Simulation summary

With r2SCAN+SOC, we obtain for a neutral Pd vacancy in WPd12 (space group Im-3) (26-atom cell, W-rich) (remark: doubtful: it includes the strain energy of another functional's geometry) a defect formation energy of 1.39 eV.

With HSE, we obtain for AlAuCaSr (space group Amm2) (remark: doubtful: it includes the strain energy of another functional's geometry) an energy of formation of -0.45 eV/atom.

With evGW0@r2SCAN, we obtain for Co3C2Se2O10 (space group C2/m) a calculated widest gap near the Fermi level of 3.474 eV and a calculated gap between filled and empty levels of 3.474 eV.

Calculations on a (0001) film of Ni2Fe7 (about 7 Å thick ({111} on the underlying cubic axes), with Mn for the outermost Fe) with DFT-LDA yield a density of states within about 0.2 eV of the Fermi level of 1.736 states/eV per atom, a spin polarisation near the Fermi level of -34.42 % and a largest spin moment on one atom of 3.672 μB.

With HSE, we obtain for a Cu-for-Cd substitution (site 2 of 3) in Zn4Cd3Te7 (space group R3m) (1 in 9) a calculated gap between filled and empty levels of 0.000 eV.

With GGA-PBEsol, we obtain for Zn substituting for Ni in NiCuGa4 (space group Fmmm) (1 in 4) a substitution energy of 1.16 eV.

Calculations on a (1 1 0)-oriented ZnVHf2 surface (space group P4/mmm) (6.9 Å film) with HSE (remark: doubtful: the result may owe much to the strain of another method's geometry) yield a work function of 4.25 eV.

With HSE, we obtain for SnGe5C2 (space group Cm) a density of states within about 0.4 eV of the Fermi level of 0.019 states/eV per atom.

With r²SCAN, we obtain for a (0 0 1)-oriented MoRh2O6 surface (space group P4_2/mnm) (13.5 Å film) a surface energy of 1.61 J/m2.

With r2SCAN+D3(BJ), we obtain for a S-for-Se substitution (site 2 of 3) in V2NiSe6 (space group C2/m) (1 in 18) a lattice constant a of 12.29 Å, a lattice constant b of 3.209 Å, a lattice constant c of 9.980 Å, a mean distance from the doped site to its 3 nearest neighbours of 2.287 Å and a change in volume per atom of -0.951 %.

Calculations on Ir substituting for Pt (site 1 of 3) in Sr2HfPt4Ge3 (space group C222) (1 in 12) with r²SCAN yield a lattice constant a of 5.997 Å, a lattice constant b of 6.121 Å, a lattice constant c of 10.97 Å, a mean distance from the doped site to its 4 nearest neighbours of 2.523 Å and a change in volume per atom of -0.756 %.

Calculations on Ru5Mo3 (space group P-6m2) with r²SCAN yield an energy of formation of 0.08 eV/atom.

With GGA-PBEsol, we obtain for a (11-20)-oriented AlZr4C2Sb surface (space group P-6m2) (5.0 Å film) a surface energy of 2.05 J/m2.

Calculations on a neutral F-site vacancy in ScSr2O3F (space group P4/nmm) (28-atom cell) with GGA-PBEsol yield a calculated widest gap near the Fermi level of 1.929 eV and a calculated gap between filled and empty levels of 0.294 eV. Experimentally, undoped ScSr2O3F (K2MgF4-type layered perovskite, I4/mmm) has a band gap of 5.38 eV (powder, diffuse reflectance spectroscopy).

With HSE, we obtain for a (10-10)-oriented RhKSe2 surface (space group P-3m1) (16.5 Å film) a mean distance to the nearest neighbour of 2.632 Å, a distance between the film's outermost nuclei of 14.95 Å and a shortest distance between two atoms of 2.357 Å.

With GGA-PBEsol, we obtain for a Nb-for-Ti substitution (8-fold site) in Ti5Ge3 (space group P6_3/mcm) (1 in 20) a density of states within about 0.4 eV of the Fermi level of 0.737 states/eV per atom.

Calculations on a Fe-for-Al substitution (site 2 of 2) in ordered CoGa0.25Al0.75 (space group Pmmm) (1 in 12) with r²SCAN (remark: doubtful) yield a density of states within about 0.4 eV of the Fermi level of 0.339 states/eV per atom, a spin polarisation near the Fermi level of 30.67 %, a net spin moment of the cell of 6.841 μB and a largest spin moment on one atom of 3.100 μB.

Calculations on a (1 1 0)-oriented CuYP surface (space group I4_1md) (6.9 Å film) with mTASK yield a density of states within about 0.2 eV of the Fermi level of 0.386 states/eV per atom.

Calculations on a neutral Ni-on-Ga antisite in Zr2PdNiCu2Ga2 (space group P-4m2) (32-atom cell) with GAM yield a density of states within about 0.4 eV of the Fermi level of 0.481 states/eV per atom.

Calculations on a Sn-for-As substitution (9-fold site) in Cu2Rb3CsAs2 (space group Pm) (12.5% Sn) with DD-r2SCANH yield a calculated widest gap near the Fermi level of 1.173 eV, a calculated gap between filled and empty levels of 1.173 eV, a net spin moment of the cell of 1 μB and a largest spin moment on one atom of 0.168 μB.

Calculations on a neutral La vacancy in La2Au3ZnGa4 (space group P-4m2) (30-atom cell) with HSE yield a density of states within about 0.4 eV of the Fermi level of 0.384 states/eV per atom.

Calculations on neutral antisite Ti on the vanadium sublattice in FeV3Ti2 (space group R-3m) (24-atom cell, from the pure elements) with optB88-vdW (remark: doubtful: it includes the strain energy of another functional's geometry) yield a defect formation energy of 0.40 eV.

Calculations on BiLa2O2 (space group I4/mmm) with mBEEF yield a density of states within about 0.4 eV of the Fermi level of 0.166 states/eV per atom.

With HSE, we obtain for a neutral native Ge interstitial in AuBaGe (space group P6_3/mmc) (24-atom cell, from the pure elements) (remark: doubtful: it includes the strain energy of another functional's geometry) a defect formation energy of 0.02 eV.